| crystal | symmetry | system | method | volume [Å³/atom] | measured |
|---|---|---|---|---|---|
| Cr3Si-type V3As | - | - | revTPSS | 12.8 | - |
| cubic SrFeO3 | - | - | PET-OMat-S (machine-learned potential) | 11.9 | - |
| FeCoAl2 | Fm-3m | - | DFT (PBEsol) | 11.3 | - |
| VSnO4 | No. 109 | - | DFT (PBEsol) | 10.9 | - |
| ScInS2 | No. 194 | (0001) in-plane biaxial strain of -4.5% | PBEsol+D3(BJ)-ATM | 19.2 | - |
| Cs2TlVSe4 | No. 121 | pressure: 2 GPa | DFT (r2SCAN) | 32.7 | - |
| Ta2Si3C5 | No. 156 | -2.25% uniaxial strain parallel to [0001] | SevenNet-l3i5 (machine-learned potential) | 11.8 | - |
| CeAg2In Heusler compound | - | - | PBEsol+D3 | 21.0 | volume 22.45 Å³/atom (diffraction) |
| CdSnZn2Te4 | I-4 | -0.75% uniaxial strain along [001] | DFT (r2SCAN) | 34.0 | - |
| Ti2Pt | No. 139 | - | r2SCAN+SOC | 15.8 | - |
| HfZrSi4C6 | No. 8 | - | DFT (PBEsol) | 12.0 | - |
| CsLiHfBr4Cl2 | No. 5 | - | rev-vdW-DF2 | 35.1 | - |
| Ga3P2As | No. 156 | (0001) in-plane biaxial strain of -0.75% | GFN1-xTB (tight binding) | 22.7 | - |
| Rh2PtGa | P4/mmm | - | DFT (PBEsol) | 14.0 | - |
| Ti4AuC2S | No. 187 | - | DFT-LDA | 12.6 | - |
| BaS3 | No. 113 | - | DFT-LDA | 22.8 | BaS3 (P21212): volume 24.16 Å³/atom (diffraction) |
| BaSrCuAs2 | Cmc21 | - | AM05 | 27.7 | - |
| Hf3TaBi2P2 | No. 156 | - | DFT (r2SCAN) | 20.8 | - |
| Pb5C2Ge3 | No. 160 | pressure: 4 GPa | optPBE-vdW | 25.9 | - |
| Ca2SiGeO6 | No. 26 | - | MACE-MPA-0 (machine-learned potential) | 13.4 | - |
| Ac2SeSBr2 | No. 115 | (001) in-plane biaxial strain of +1.5% | PET-OMat-S (machine-learned potential) | 34.2 | - |
| B2 RhIn | - | (001) in-plane biaxial strain of -1% | HSE03 | 16.5 | unstrained RhIn (Pm-3m): volume 16.32 Å³/atom (diffraction) |
| Pb2ZnSe3 | No. 9 | - | hybrid DFT (HSE06) | 30.2 | - |
| HfAuIn | No. 216 | - | WC | 21.8 | - |
| BaWF6 | Fm-3m | +1% uniaxial strain along [001] | DFT (r2SCAN) | 23.8 | - |
| PbRuTeO6 | P312 | at 10 GPa | DFT (r2SCAN) | 13.0 | - |
| Sn4Ge2Si3C3 | No. 1 | - | hybrid DFT (HSE06) | 19.5 | - |
| TaGa | No. 63 | - | DFT (r2SCAN) | 16.2 | - |
| TaNbRu4Rh2 | No. 123 | - | PET-OMat-S (machine-learned potential) | 14.8 | - |
| Lu2ZrN3 | No. 164 | - | hybrid DFT (HSE06) | 12.8 | - |
| TiPS | No. 71 | - | MS0 | 15.5 | - |
| Ba2CuSi | No. 160 | - | AM05 | 35.0 | - |